Calculated properties

Within SevenNet-l3i5 (machine-learned potential), a (112̄0) slab of hexagonal BaPtSb (P6̄m2) (9.1 Å thick film) is found to have a surface formation energy of 0.51 J m⁻². tetragonal Y₂Pd₂Pb (P4/mbm) was studied in DFT (r2SCAN) (remark: doubtful), where its density of states within about 0.2 eV of the Fermi energy equals 0.497 states/eV per atom. Within DFT-PBEsol, cubic ordered Al₀.₂₅In₀.₇₅N (Pm3̄m) is found to have a crystal density of 7.623 g/cm³, a mean nearest-neighbor separation of 2.266 Å, a unit-cell parameter a of 4.533 Å, an average distance d_avg from Al to the 6 nearest atoms of 2.266 Å and an average distance d_avg from In to the 6 nearest atoms of 2.266 Å. The Tiᵢ× defect in tetragonal ordered PbZr₀.₅Ti₀.₅O₃ (P4mm) (supercell size: 30 atoms, reference: pure elements) was studied in PET-OMat-S (machine-learned potential), where its energy of formation equals 1.88 eV. Within HSEsol, the Sn_{Si}× defect (site 1 of 2) in rhombohedral SnSi₆Ge₇ (R3) (supercell size: 28 atoms) is found to have a calculated largest spacing between adjacent energy levels near the Fermi level of 1.047 eV and a calculated occupied-unoccupied gap of 1.047 eV. Within rev-vdW-DF2, a sheet of WTe2 (Pmn21) (2 layers) is found to have a density of states within about 0.2 eV of the Fermi energy of 0.182 states/eV per atom. A (110) slab of L10-ordered MnGa (11.5 Å thick film) was studied in DFT-PBE, where its WF equals 4.55 eV. Within DFT-PBEsol, the In_{Ge} defect in a sheet of GeSe₂ (on 1 of 12 sublattice sites) is found to have a WF of 5.64 eV. Within HSE06@PBE, a (112̄0) slab of ilmenite-type LiAsO₃ (R3̄) (9.6 Å thick film) is found to have a calculated E_g^dir of 4.781 eV. Within DFT-PBE, a (110) slab of white tin (Sn) (8.4 Å thick film) (remark: doubtful) is found to have a density of states within about 0.2 eV of the Fermi energy of 0.692 states/eV per atom. Within DFT-PBE, a two-dimensional (2D) nanosheet of monoclinic SnPtS₄ (C2/m) (number of layers: 3) is found to have a calculated VBM–CBM gap of 0.97 eV. Within DFT (r2SCAN), hexagonal Hf₃Ti₂Ga₃ (P6₃/mcm) (remark: doubtful: the average over energy may be far from the value at the Fermi level itself, and can even change the other way) is found to have a density of states within about 0.4 eV of the Fermi energy of 0.787 states/eV per atom. Within r2SCAN+D4, a (11-20) film of B2NP (about 7 Å thick (on the ordered crystal's own axes)) is found to have a VBM depth below vacuum of 5.15 eV. A (001) slab of tetragonal Zn₂C (P4₂/mnm) (4.9 Å thick film) was studied in DFT (r2SCAN), where its density of states within about 0.2 eV of the Fermi energy equals 0.510 states/eV per atom. A (110) slab of AlSb (15.4 Å thick film) was studied in PW91 (remark: doubtful: it includes the strain energy of another functional's geometry), where its surface formation energy equals 0.56 J m⁻². tetragonal LaNi₂Ge₂ (I4/mmm) was studied in DFT (LDA), where its density of states within about 0.2 eV of the Fermi energy equals 0.768 states/eV per atom. Within DFT (r2SCAN), Ca2ZrTiO6 (C2/m) (remark: doubtful: the cell and its end members may not have kept one structure) is found to have a ΔE_mix vs. Imma CaTiO₃ and Imma CaZrO₃ of 12.33 meV atom⁻¹. The (11-20) surface of GeSiC (P3m1) (8.3 Å film) was studied in PET-OMAD-S (machine-learned potential), where its surface formation energy equals 0.95 J m⁻². tetragonal NaSrPbLaTi₄O₁₂ (P4̄2m) was studied in hybrid DFT (HSE06) (remark: doubtful: it includes the strain energy of another functional's geometry), where its ΔE_mix vs. P4̄2m NaSr₂LaTi₄O₁₂ and P4̄2m NaPb₂LaTi₄O₁₂ equals 1.753 meV atom⁻¹. Within WC, the V_{Mo}× defect (site 1 of 2) in trigonal TiMoN₂ (P3m1) (supercell size: 32 atoms, reference: pure elements) (remark: doubtful: it includes the strain energy of another functional's geometry) is found to have an energy of formation of 2.58 eV. spinel ZnCr₂S₄ (Fd3̄m) was studied in DFT-PBE, where its average volume per atom equals 18.0 A^3/atom. As measured, ZnCr2S4 (Fd-3m) has a volume of 17.78 Å³/atom (diffraction). A (010) slab of monoclinic MgSnO₂ (P2₁/m) (5.3 Å thick film) was studied in DFT-PBE (remark: doubtful: it includes the strain energy of another functional's geometry), where its surface formation energy equals 0.82 J m⁻². A (110) slab of tetragonal Pb₂MgSeTe₂ (I4mm) (9.4 Å thick film) was studied in DFT (r2SCAN), where its electron affinity equals 3.56 eV. Cd substituting for Ga (next to 1 P and 3 Sb) in Ga2PSb (R3m) (7.14% Cd) was studied in DFT-PBEsol, where its density of states within about 0.4 eV of the Fermi energy equals 0.133 states/eV per atom.